DFT results

GW (G₀W₀@PBE) gives berndtite (tin(IV) sulfide) (space group P$\bar{3}$m1, No. 164) (-1.6% (0001) biaxial strain) a calculated smallest direct gap of 2.685 eV. As measured, unstrained SnS2 (CdI2 type (C6), P-3m1) has a smallest direct gap of 2.88 eV (direct transition, optical absorption).

GFN1-xTB (tight binding) gives ordered Sn$_{0.25}$Si$_{0.75}$C (space group P$\bar{4}$3m, No. 215) (ε = -3.6% along [111], all other strain components zero) an energy relative to the unstrained cell of 19.43 meV/atom and a uniaxial stress, positive in tension of -15.19 GPa.

LDA predicts that As2 B5 Ga1 N4 (space group P3m1, No. 156) (at 2 GPa) (remark: doubtful) has a density of states within about 0.4 eV of the Fermi level of 0.106 states/eV per atom.

PET-OMat-S+D3(BJ) (machine-learned potential) gives S1 Se1 Si1 (space group P3m1, No. 156) a volume of 19.8 Å³/atom.

PET-OMAD-S (machine-learned potential) predicts that C7 Ge1 Si8 (space group Pm, No. 6) (-0.5% (001) biaxial strain) has an energy relative to the unstrained cell of 0.748 meV/atom and a mean in-plane stress, positive in tension of -2.205 GPa.

HSE06@PBE gives B1 Cs1 Se3 (space group P2$_1$/c, No. 14) (-3% strain applied along the [010] axis) a calculated smallest direct gap of 2.652 eV.

GGA-PBEsol predicts that Co3 Cu1 (space group P$\bar{6}$m2, No. 187) has a calculated band gap of 0.00 eV.

GGA-PBEsol predicts that Hf1 O4 Sn1 (space group Cmmm, No. 65) (-0.75% (001) biaxial strain) has a volume of 12.2 Å³/atom.

rVV10 gives Sn4C9Si3 (space group P3m1) (+1.6% biaxial strain in the (0001) plane) a volume of 13.7 Å³/atom.

HSE03 predicts that YSc4InN6 (space group P4mm) has a calculated band gap of 0.93 eV.

GGA-PBE predicts that Ba2 Cr1 O6 Re1 (space group Fm$\bar{3}$m, No. 225) (remark: doubtful) has a lowest optical phonon at the zone centre (negative if imaginary) of 127.6 cm⁻¹.

PBE+U predicts that Ba1 Fe1 O3 Rb1 (space group Cmce, No. 64) has a net magnetic moment of 0.00 μB/atom.

GFN1-xTB (tight binding) gives anatase titania (+3% biaxial (100) strain at constant perpendicular cell length) a calculated smallest direct gap of 1.721 eV. Measurements on unstrained TiO2 (anatase, I41/amd) find a smallest direct gap of 3.5 eV.

GGA-PBE predicts that TaNbN2 (space group P-6m2) (P-6m2 order with 25% unlike pairs) has a calculated band gap of 0.00 eV.

GGA-PBEsol predicts that wurtzite gallium(III) arsenide (at the lattice parameters of AlAs) has an elastic constant C33 of 146.7 GPa, an elastic constant C44 of 34.21 GPa, a Poisson's ratio (Hill average) of 0.236, a longitudinal speed of sound in a polycrystal of 4.810 km/s, a transverse speed of sound in a polycrystal of 2.829 km/s and an elastic Debye temperature of 328.7 K. Measurements on unstrained GaAs (F-43m) find a Poisson's ratio of 0.24, a longitudinal speed of sound of 5.15 km/s (acoustic velocity for backward Brillouin scattering), a transverse speed of sound of 3.35 km/s (single crystal, 300 K, piezoelectrically active shear mode) and a Debye temperature of 344 K (0 K).

PBE+D3(BJ) gives germanium(IV) fluoride (space group I4/mmm, No. 139) (at 2 GPa) a hole mass (harmonic mean over directions) of 2.648 m_e.

RPBE gives B2 cobalt monoaluminide (space group Pm$\bar{3}$m, No. 221) a bulk modulus of 167 GPa. When it is measured, the bulk modulus is 162 GPa (CsCl type).

mBJ predicts that beta-trisilicon tetranitride (-1.6% (0001) biaxial strain) has a calculated band gap of 5.51 eV. When unstrained Si3N4 (Fd-3m) is measured, the band gap is 4.85 eV (powder, soft X-ray emission and absorption).

GGA-PBE predicts that VF2 (space group P42/mnm) (+0.5% biaxial strain in the (001) plane) (remark: without LO-TO splitting) has a highest zone-center phonon frequency of 449 cm-1.

HSE06@PBE predicts that Al1 Ga3 In2 N6 (space group Cm, No. 8) (-1.2% (100) biaxial strain) has a calculated smallest direct gap of 2.076 eV.

GGA-PBE gives Sn3SiO8 (space group R-3) a density of 6.789 g/cm³, a mean distance to the nearest neighbour of 1.922 Å, a lattice constant a of 6.977 Å, a lattice constant c of 8.916 Å and a mean distance from the Si site to its 6 nearest neighbours of 1.849 Å.

CHGNet 0.3.0 (machine-learned potential) predicts that WSiO4 (space group P-421m) (remark: without LO-TO splitting) has a highest zone-center phonon frequency of 869 cm-1.

r²SCAN predicts that SrO2 (space group I4/mmm) (on the lattice of SrN2) (remark: without LO-TO splitting) has a highest zone-center phonon frequency of 988 cm-1. Measurements on unstrained SrO2 (I4/mmm) find a highest zone-centre phonon of 865 cm⁻¹ (powder, Raman).

HSE06@PBE gives AlB7P8 (space group Pmm2) a calculated smallest direct gap of 1.168 eV.